compound & space group & case & theory & volume [Å³ per atom] & experiment \\
\hline
Pt6Mg2B & Fm-3m & - & r²SCAN & 14.7 & - \\
Ni2AlRu3 & P3m1 & - & HSE06 & 12.5 & - \\
SnInSb & P3m1 & - & r²SCAN & 29.4 & - \\
ScGeTe3 & P-31m & - & HSE06+D3(BJ) & 28.9 & - \\
PbSn3Si2 & Imm2 & +3.6% isotropic strain within the (100) plane & GGA-PBEsol & 31.6 & - \\
TlNa2KBr3Cl & Pm & - & GGA-PBEsol & 29.4 & - \\
MoTi2Si2 & C2/m & - & HSEsol & 14.3 & - \\
Cd2ZnS3 & Cmc2_1 & - & LDA & 22.3 & - \\
tetragonal VLaO4 & - & at 4.5 GPa & r²SCAN & 14.7 & VLaO4 (P21/c) at ambient pressure: volume 13.90 Å³/atom (293 K, diffraction) \\
Au5AgPt2 & I4/mmm & under uniaxial strain of -2% in the [110] direction & GGA-PBEsol & 16.4 & - \\
Cu2LiPSe4 & I-42m & - & r²SCAN & 21.2 & - \\
KInO2 & P63/mmc & -1% biaxial strain in the (11-20) plane & GGA-PBEsol & 14.2 & - \\
ZnPdCa & Imma & - & PET-OMat-S (machine-learned potential) & 19.5 & - \\
In3GaSbAs3 & Amm2 & - & PET-OMat-S (machine-learned potential) & 29.7 & - \\
MoN2 & P6_3/mmc & under uniaxial strain of +0.8% in the [1-100] direction & PET-OMat-S (machine-learned potential) & 9.6 & - \\
Na2LiBi & P63/mmc & - & HSE06 & 27.2 & - \\
VO & P4/nmm & - & HSE06 & 8.6 & VO (Fm-3m): volume 8.57 Å³/atom (diffraction) \\
AlRu4Ge3 & Im-3m & - & r²SCAN & 13.4 & - \\
Y3As2Bi & P-3m1 & +0.8% isotropic strain within the (0001) plane & r2SCAN+D3(BJ)-ATM & 26.7 & - \\
PtFeF6 & R-3 & - & r²SCAN & 12.8 & - \\
Li2O & Pnma & - & PET-OMat-S (machine-learned potential) & 7.9 & Li2O (Fm-3m): volume 8.23 Å³/atom (diffraction) \\
B2 AlRh & - & -2% isotropic strain within the (111) plane & GGA-PBEsol & 12.8 & - \\
Cu2ZrY & Fm-3m & - & rev-vdW-DF2 & 18.8 & - \\
Pt2SnHfSe8 & P2/m & under uniaxial strain of -2.4% in the [100] direction & r2SCAN+D3(BJ) & 23.4 & - \\